Simulation summary

Li2ClBr (space group P3m1), +2% biaxial strain in the (0001) plane | r²SCAN | static k value 4.8
Sc₃InN₄ (space group C2/m, #12) | PBEsol | static k value 45.2
vacancy-ordered double perovskite Rb2SnCl6 (space group Fm-3m), -1.5% uniaxial strain along [110] | PBEsol | static k value 7.7
WMoS₃Se (space group P3m1, #156), ε_[0001] = -1.5%, uniaxial | PBE+D3(BJ) (remark: doubtful) | static k value 13.2
CdZnTe₂ (space group P3m1, #156) | PBE (remark: doubtful) | static k value 12.3
InVO4 (space group I41/amd) | PBEsol | static k value 20.7
lanthanum yttrium oxide (space group P3m1, #156), under 2.5 GPa | PBEsol | static k value 21.1; vs experiment: LaYO3 (Pnma): static permittivity = 29 (film, La2O3 and Y2O3 combined 1:1)
Zn₄S₂SeTe (space group Pmm2, #25), biaxial ε_∥ = -1%, (010) plane | PBEsol (remark: doubtful) | static k value 10.3
La₂NiZnO₆ (space group R3̄, #148), ε_[0001] = -1.5%, uniaxial | PBEsol (remark: doubtful) | static k value 26.5
Li2ZrMoO6 (space group R3) | PBE | static k value 36.7
YAgO2 (space group P63/mmc), +2.4% biaxial strain in the (0001) plane | PBE | static k value 12.0
Al₂PAs (space group P3m1, #156), (0001) in-plane biaxial strain of +3.6%, no out-of-plane cell relaxation | PBE | static k value 11.7
zincblende aluminum nitride, with the lattice vectors of GaN | PBEsol | static k value 9.2; vs experiment: AlN (F-43m): static permittivity = 8.07 (film, from the ellipsometric dielectric function)
silicon dioxide (space group P3₁21, #152), biaxial ε_∥ = +1.2%, (0001) plane | r²SCAN | static k value 4.4; vs experiment: unstrained SiO2 (quartz, P3121): static permittivity = 4.4 (298 K, high frequency)
ZrPCl (space group P3m1, #156), biaxial ε_∥ = +1.6%, (0001) plane | PBE+D3(BJ) | static k value 21.7
CuAlCl4 (space group P-42c) | PBEsol | static k value 4.6